Calculations on Ga5InTe3Se3 (#8) (at 1 GPa) with AK13 yield a calculated electronic band gap of 1.7 eV.
With HSE06 hybrid DFT, we obtain for a two-dimensional crystal of Ge2S3Se (on the lattice of Sn2S3Se) a calculated electronic band gap of 1.3 eV.
With r2SCAN meta-GGA, we obtain for high-pressure clinoenstatite (MgSiO3) (+2% biaxial strain in the (100) plane) a calculated electronic band gap of 5.4 eV. Experiment gives unstrained MgSiO3 (enstatite, Pbca) a band gap of 8.8 eV (300 K, normal-incidence specular reflectance).
Calculations on VNb3Se10 (#6) (-1% biaxial strain in the (001) plane) with DFT-LDA yield a calculated electronic band gap of 0.0 eV.
Calculations on RhTl2F6 (#225) (-1% uniaxial strain along [110]) with DFT (PBEsol) (remark: doubtful: the cells may differ in a second way, such as a distortion that only some of them made, so their differences needn't come from the stated change) yield a calculated electronic band gap of 0.0 eV.
With WC, we obtain for Zn2Hg4S3Te3 (#156) a calculated electronic band gap of 0.0 eV.
With DFT (PBEsol), we obtain for matlockite-type BaFCl (#129) a calculated electronic band gap of 5.2 eV.
Calculations on NiV6Si (#200) with DFT-LDA yield a calculated electronic band gap of 0.0 eV.
Calculations on SiC7 (#8) with AM05 yield a calculated electronic band gap of 1.5 eV.
With r²SCAN+SOC, we obtain for GaZnAg2Pd4 (#123) a calculated electronic band gap of 0.0 eV.
With MS2, we obtain for PdMo (#166) a calculated electronic band gap of 0.0 eV.
Calculations on SnZnSSe (P3m1) (+1% biaxial strain in the (0001) plane) with DD-RSH-CAM yield a calculated electronic band gap of 1.5 eV.
Calculations on Zn2GeO4 (#122) (at 2.5 GPa) with HSE06 hybrid DFT yield a calculated electronic band gap of 3.9 eV. Experiment gives Zn2GeO4 (R-3) at ambient pressure a band gap of 4.9 eV (300 K).
With HSE06 hybrid DFT, we obtain for MoLiRbO4 (#159) (+1% biaxial strain in the (0001) plane, other dimensions held) a calculated electronic band gap of 6.2 eV.
With M06-SX, we obtain for Ta2BiInO8 (#82) a calculated electronic band gap of 3.5 eV.
With DFT (PBEsol), we obtain for VTiCoO4 (#8) a calculated electronic band gap of 0.0 eV.
Calculations on Ni (Pm-3n) with PBEsol+SOC yield a calculated electronic band gap of 0.0 eV. Measurements on Ni (Fm-3m) find a band gap of 0 eV (a metal, no gap).
With HSE06 hybrid DFT, we obtain for KAlSeS (P-1) (P-1 order with 43% unlike pairs) a calculated electronic band gap of 4.0 eV.
Calculations on C16H4I4P4 (#2) (at 1.5 GPa) with HSE12s yield a calculated electronic band gap of 1.4 eV.
Calculations on Mg6Ba2Si2Ge (#38) with r2SCAN meta-GGA yield a calculated electronic band gap of 0.0 eV.
Calculations on Mo2CrRuN4 (P3m1) (P3m1 order with 4% unlike pairs) with HSE12s yield a calculated electronic band gap of 0.0 eV.
Calculations on Pb5S2SeTe2 (#107) (at 4 GPa) with GW (G0W0 from HSE06) yield a calculated electronic band gap of 0.4 eV.
With DFT (PBEsol), we obtain for Ba2OPo (#129) a calculated electronic band gap of 1.6 eV.
With revM06, we obtain for Mg2PbAs2O8 (#148) a calculated electronic band gap of 7.2 eV.
Calculations on HgSiSe (#156) (at 3 GPa) with HSE06 hybrid DFT yield a calculated electronic band gap of 0.0 eV.
Calculations on InAg3Se2 (#155) (on the lattice of Ag3AuSe2) with HSE06 hybrid DFT yield a calculated electronic band gap of 0.0 eV.
Calculations on HgCdMgS3 (#20) with B3PW91 yield a calculated electronic band gap of 2.4 eV.
Calculations on Sr2Nb2O7 (Cmc21) with TM yield a calculated electronic band gap of 2.8 eV. In the lab, Sr2Nb2O7 (Cmc21) shows a band gap of 3.9 eV (layered perovskite).
Calculations on Mn2CSb (P63/mmc) with HSE06 hybrid DFT yield a calculated electronic band gap of 0.0 eV.
Calculations on Cd7STe6 (#160) (+1% biaxial strain in the (0001) plane, other dimensions held) with optPBE-vdW yield a calculated electronic band gap of 0.3 eV.
Calculations on Pb2LiNaS3 (#8) with HSE12s+SOC yield a calculated electronic band gap of 1.5 eV.
With HSE12, we obtain for SrPb2Te3 (P-3m1) (on the lattice of SrSn2Te3) a calculated electronic band gap of 1.8 eV.